DFT results

Task: estimate the HISS+SOC result for a (100)-oriented surface of PbClI (P4/nmm) (9.5 Å film).
Answer: calculated smallest direct gap 2.935 eV

Task: estimate the r²SCAN+D3(BJ) result for Ge substituting for Sb (site 1 of 4) in Al7P2AsSb4 (R3m) (1 in 16) (remark: doubtful: the moment doesn't fit the electron count, so bands are partly filled on this k-mesh).
Answer: net spin moment of the cell 0.555 μB and largest spin moment on one atom 0.059 μB

Task: estimate the PET-OMat-S (machine-learned potential) result for AgSbS3 (C2/m).
Answer: volume 24.7 Å³/atom

Task: estimate the HISS result for a neutral Pd interstitial in PdAu6 (P4/mmm) (28-atom cell).
Answer: density of states within about 0.4 eV of the Fermi level 0.220 states/eV per atom

Q: What does GGA-PBEsol give for Sr2TeS (P4/mmm)?
A: The mean electronic relative permittivity is 5.613 and the long-wavelength refractive index (mean over directions) is 2.369.

Task: estimate the DFT-LDA result for a neutral Ru vacancy in AlRu4Sc2Mg (P4/mmm) (32-atom cell).
Answer: density of states within about 0.4 eV of the Fermi level 1.002 states/eV per atom

Q: What does r²SCAN give for a P-on-Te substitution in Y4As3Te (Pmmm) (1 in 4)?
A: The lattice constant a is 4.152 Å, the lattice constant b is 5.881 Å, the lattice constant c is 8.323 Å, the mean distance from the doped site to its 6 nearest neighbours is 2.865 Å and the change in volume per atom is -1.592 %.

Measurements on ZnSiP2 (I-42d) find an electron mass of 0.11 m_e (300 K, Hall effect).
Task: estimate the HSE result for zinc silicon diphosphide (Fdd2).
Answer: mean electron effective mass 0.33 m_e

Task: estimate the r²SCAN result for Ti substituting for Zr in Sr2ZrAlO6 (Fm-3m) (1 in 4) (remark: doubtful).
Answer: net spin moment of the cell 3.409 μB

Task: estimate the GGA-PBEsol result for ZnSnGe2O6 (C2/c).
Answer: volume 14.7 Å³/atom

Task: estimate the HSE result for zirconium boride (P-3m1).
Answer: density of states within about 0.4 eV of the Fermi level 0.081 states/eV per atom

Task: estimate the PBEsol+D3(BJ) result for a (11-20)-oriented surface of AgCeGe (P63mc) (9.0 Å film).
Answer: largest spin moment on one atom 0.870 μB

Q: What does PBEsol+DMFT give for neutral antisite Ti on the vanadium sublattice in V2TiHf2S10 (P-3m1) (45-atom cell)?
A: The largest lasting moment of a d shell in the paramagnet is 0.931 μB and the largest instantaneous moment of a d shell is 1.931 μB.

Task: estimate the HISS result for a freestanding sheet of Hf2SeTe3 (Pm) (2 layers) (remark: doubtful).
Answer: ionization energy 5.24 eV

Q: What does GGA-PBEsol give for a neutral Pd vacancy (site 1 of 2) in InAu12Pd3 (P4/mmm) (32-atom cell, from the pure elements)?
A: The formation energy is 0.91 eV.

Q: What does r²SCAN give for Pt3Co3WTi (P-4m2)?
A: The net magnetic moment is 0.48 μB/atom.

Task: estimate the HSE06+D3(BJ) result for a Bi-on-Mo substitution (site 1 of 2) in Mo2TaZrS8 (Pmm2) (1 in 4).
Answer: substitution energy 4.13 eV

Q: What does r²SCAN give for SnGa8 (I4/mmm)?
A: The formation energy is 0.16 eV/atom.

Task: estimate the SOGGA11 result for a neutral Si vacancy (site 8 of 9) in Ge5Si9C2 (Pm) (32-atom cell, from the pure elements) (remark: doubtful: it includes the strain energy of another functional's geometry).
Answer: formation energy 1.52 eV

Q: What does r²SCAN+rVV10 give for an In-on-Cu substitution in cuprite red copper oxide (1 in 32)?
A: The substitution energy is 0.16 eV.

Task: estimate the GAM result for a Fe-on-Pt substitution (next to 8 Al and 2 Cu) in Al8CuPt2Ru (P422) (1 in 8) (remark: doubtful: the cells may differ in a second way, such as a distortion that only some of them made, so their differences needn't come from the stated change).
Answer: density of states within about 0.4 eV of the Fermi level 0.400 states/eV per atom

Q: What does GGA-PBEsol give for InCo4S8 (F-43m)?
A: The density of states within about 0.4 eV of the Fermi level is 0.684 states/eV per atom.

Q: What does r²SCAN give for Ga2AlIr6Ca6 (Immm)?
A: The density of states within about 0.4 eV of the Fermi level is 0.453 states/eV per atom and the energy of mixing from Ca2Ir2Ga and Ca2Ir2Al in the Immm structure is -0.128 meV/atom.

In experiments on RuTa (P4/mmm), the volume is 15.96 Å³/atom (diffraction).
Q: What does GGA-PBEsol give for RuTa (C2/c)?
A: The volume is 15.6 Å³/atom.